DFT results

crystal, space group, case, functional, remark, result, experiment
KIn4, I4/mmm, "(100) slab, 4.9 Å thick film", PBE, -, electron work function 3.43 eV, -
Al, Fm-3m, "(001) surface, 6.0 Å film", PBEsol, -, electron work function 4.27 eV, "work function 4.41 eV (fcc, (001) face)"
ordered Ga0.2Al0.8Sb, Imm2, "(100) slab, 6.5 Å thick film", PBEsol, -, E_vac − E_VBM 4.95 eV, -
CaBeZnGe2, P4/nmm, -, PET-MAD-S 1.6 (machine-learned potential), -, wavenumber of the lowest-lying optical phonon at the Brillouin zone centre (negative if imaginary) 57.78 cm-1, -
MgSnAs2, R3m, "C-on-As substitution (next to 3 Mg and 1 Sn), site fraction 1/14", PBEsol, doubtful, electronic density of states near the Fermi level (within about 0.4 eV) 0.189 states/eV per atom, -
wurtzite BeO, P63mc, "(11-20) surface, 8.1 Å film", SCAN, doubtful: it includes the strain energy of another functional's geometry, surface energy 1.63 J m-2, -
CrP, -, "(001)-oriented film, roughly 9 Å in thickness, outermost P sites occupied by Sb", PBE, -, average nearest-neighbor distance 2.373 angstrom; vertical distance between the top and bottom atoms 9.411 angstrom; substituent–host NN distance in the slab 2.745 angstrom, -
ordered GaTe0.5Se0.5, P63mc, "two-dimensional structure, layer count 4", PBE+D3(BJ), doubtful, EA 5.04 eV, -
FeSi-type RuSi, P213, "(001) surface, 11.8 Å film", r2SCAN+D3(BJ)-ATM, -, surface energy 2.55 J m-2, -
Ni3Sn2Sb2, C2/m, "(001) slab, 15.4 Å thick film", PBEsol, -, average nearest-neighbor distance 2.556 angstrom; extent of the slab's atomic coordinates along the surface normal 13.45 angstrom; smallest interatomic separation 2.441 angstrom, -
HfWN2, P-6m2, "(11-20) surface, 8.8 Å film", PBEsol, -, average nearest-neighbor distance 2.112 angstrom; extent of the slab's atomic coordinates along the surface normal 7.465 angstrom; smallest interatomic separation 2.002 angstrom, -
ordered Ga0.5Al0.5As0.5Sb0.5, Pmm2, "neutral Ga-on-Al antisite, 32 atoms/cell", PBE+D3(BJ), -, computed energy gap between occupied and unoccupied states 0.111 eV, -
NbIrSi, Pnma, -, r²SCAN, -, lattice parameter a 6.439 angstrom; lattice parameter b 3.790 angstrom; unit cell dimension c 7.287 angstrom; density 11.70 g/cm3; average nearest-neighbor distance 2.495 angstrom; smallest interatomic separation 2.403 angstrom, "a = 6.413, b = 3.795, c = 7.277 Å (diffraction, on the paper's own axes)"
ordered GaP0.5Sb0.5, P3m1, -, MACE-MPA-0 (machine-learned potential), -, formation energy -0.22 eV per atom, -
Hf3SSe2Te3, P3m1, "Cl-on-Te substitution (site 2 of 3), Cl doping level: 16.7%", r2SCAN+D3(BJ), -, lattice parameter a 3.785 angstrom; unit cell dimension c 19.22 angstrom; average distance from the dopant site to its 3 nearest neighbors 2.662 angstrom; volumetric strain based on volume per atom -2.792 %, -
Ti3Cu2Al, Pmmn, "(010) surface, 12.5 Å film", LDA, -, electron work function 3.99 eV, -
InP, -, "(110) slab, 12.5 Å thick film", vdW-DF2, -, EA 4.23 eV, "electron affinity 4.4 eV ((110) face, derived from the photoelectric threshold)"
TiTaGe2Si2, F222, "(110) slab, 4.2 Å thick film", PBEsol, -, electron work function 4.50 eV, -
Janus SnSSe, -, "two-dimensional structure, layer count 4", PBE+D3(BJ), doubtful, E_vac − E_VBM 5.50 eV, -
MgAl4HfN6, Cm, -, PBEsol, -, mean atomic volume 11.5 Å³ per atom, -
Sc5InN6, C2/m, "(010) slab, 14.5 Å thick film", PET-OMat-S (machine-learned potential), -, surface energy 2.61 J m-2, -
NaPt3B, P6/mmm, "Se-on-B substitution, Se doping level: 16.7%", PBEsol, -, electronic density of states near the Fermi level (within about 0.4 eV) 0.298 states/eV per atom, -
SnSi2Ge3, Imm2, "(010) slab, 12.1 Å thick hydrogen-passivated film", PBE, -, γ (relative to bulk and molecular H2) 0.216 J m-2, -
TiNiSi2, Pmmn, "(100) slab, 7.7 Å thick film", LDA, -, electronic density of states near the Fermi level (within about 0.2 eV) 0.563 states/eV per atom, -